Simulation summary

Pt by PET-OMAD-S (machine-learned potential) => volume 15.0 Å³/atom; vs expt.: volume = 15.09 Å³/atom (diffraction)
NbTi5 (space group Cm) by PBEsol (remark: doubtful: it includes the strain energy of another functional's geometry) => E_f 0.06 eV atom⁻¹